First-principles data

Calculations on BaSrO$_2$ (P$\bar{6}$m2) ([11$\bar{2}$0] axis strained by +2%, remaining dimensions unchanged) with GGA-PBEsol yield a static dielectric constant of 20. With GGA-PBEsol, we obtain for SnGeO3 (Cmcm) (remark: doubtful) a static dielectric constant of 24. With GGA-PBEsol, we obtain for CsKOsO$_4$ (I$\bar{4}$) a static dielectric constant of 5. Experiment gives SiC (4H, P63mc) a static permittivity of 10 (298 K, undoped). Calculations on 21H-silicon carbide (P3m1) ((0001) biaxial strain, ε$_∥$ = +3%, ε$_⊥$ = 0) with GGA-PBEsol yield a static dielectric constant of 11. With GGA-PBEsol, we obtain for Zr$_2$N$_2$O (I4/mmm) a static dielectric constant of 15. With GGA-PBEsol, we obtain for In$_2$SnBr$_4$ (C2/m) (remark: doubtful) a static dielectric constant of 25. Calculations on CsBrF2 (P63/mmc) with GGA-PBEsol yield a static dielectric constant of 6. Calculations on Cd$_3$Al$_2$P$_4$ (C2/c) with GGA-PBEsol (remark: doubtful) yield a static dielectric constant of 19. Experimentally, AlAs (F-43m) has a static permittivity of 10.06 (300 K). Calculations on zinc-blende aluminum arsenide (F$\bar{4}$3m) with GGA-PBEsol yield a static dielectric constant of 12. With GGA-PBEsol, we obtain for CsSrBi (P4/nmm) (remark: doubtful) a static dielectric constant of 13. Measurements on ZnV2O6 (C2/m) find a static permittivity of 14.6 (polycrystal, microwave dielectric measurement). Calculations on brannerite-type ZnV2O6 (C2/m) with GGA-PBEsol yield a static dielectric constant of 23. With GGA-PBEsol, we obtain for Rb$_2$TiWN$_4$ (I$\bar{4}$) a static dielectric constant of 17. Calculations on NaLi$_2$AcP$_2$ (P$\bar{3}$m1) with GGA-PBEsol (remark: doubtful) yield a static dielectric constant of 25. With GGA-PBEsol, we obtain for CaGa$_2$GeO$_6$ (R$\bar{3}$) a static dielectric constant of 11. With GGA-PBEsol, we obtain for RbCoO2 (P63/mmc) (remark: doubtful) a static dielectric constant of 12. With GGA-PBEsol, we obtain for Be$_2$CuScTe$_4$ (I$\bar{4}$2m) a static dielectric constant of 11. Calculations on GeSiO$_4$ (P$\bar{4}$2$_1$m) ((100) biaxial strain, ε$_∥$ = +1.6%, ε$_⊥$ = 0) with GGA-PBEsol yield a static dielectric constant of 14. With r2SCAN+D3(BJ)-ATM, we obtain for potassium thioarsenate (I$\bar{4}$3m) a static dielectric constant of 7. With r2SCAN+D3(BJ), we obtain for C6H12N4O8Ge (P-1) a static dielectric constant of 3. With GGA-PBEsol, we obtain for lithium azide (R$\bar{3}$m) a static dielectric constant of 9. With GGA-PBEsol, we obtain for YAuO$_2$ (P6$_3$/mmc) a static dielectric constant of 12. With GGA-PBEsol, we obtain for BaHOI (P63mc) a static dielectric constant of 8. With GGA-PBEsol, we obtain for GaAlPAs (P3m1) ((0001)-plane biaxial strain: -1.5%) (remark: doubtful) a static dielectric constant of 12. Experiment gives Hf0.5Zr0.5O2 (orthorhombic Pca2_1 (ferroelectric), Pca21) a static permittivity of 32 (film, 10 nm, 300 K, capacitance-electric field measurement). With GGA-PBEsol, we obtain for HZO (I4$_1$/a) ((001) biaxial strain, ε$_∥$ = +1%, ε$_⊥$ = 0) a static dielectric constant of 92. With GGA-PBEsol, we obtain for GaAlBP$_3$ (Cm) (remark: doubtful) a static dielectric constant of 12. When unstrained ZrTiO4 (alpha-PbO2 type, Pbcn) is measured, the static permittivity is 42.4 (ceramic, at 8.3 GHz). Calculations on zirconium titanate (P$\bar{4}$2$_1$m) (uniaxial strain ε = -1% along [001]) with GGA-PBEsol yield a static dielectric constant of 181. With GGA-PBEsol, we obtain for ScSeF (P6$_3$mc) a static dielectric constant of 16. With GGA-PBEsol, we obtain for KLiCdSe$_2$ (C2/m) a static dielectric constant of 11. Measurements on unstrained CaMgC2O6 (dolomite, R-3) find a static permittivity of 6.8. With r²SCAN, we obtain for dolomite CaMgC2O6 (R-3) (+1.6% uniaxial strain along [11-20]) a static dielectric constant of 8. In experiments on Ca2AlNbO6 (P21/c), the static permittivity is 27 (ceramic, at 7.02 GHz). Calculations on Ca$_2$AlNbO$_6$ (Fm$\bar{3}$m) with GGA-PBEsol yield a static dielectric constant of 258. With GGA-PBEsol, we obtain for Rb$_2$CdGeO$_4$ (I$\bar{4}$) a static dielectric constant of 13. Calculations on alpha-yttrium disilicate (P$\bar{1}$) ([001] axis strained by +1%, remaining dimensions unchanged) with GGA-PBEsol yield a static dielectric constant of 14.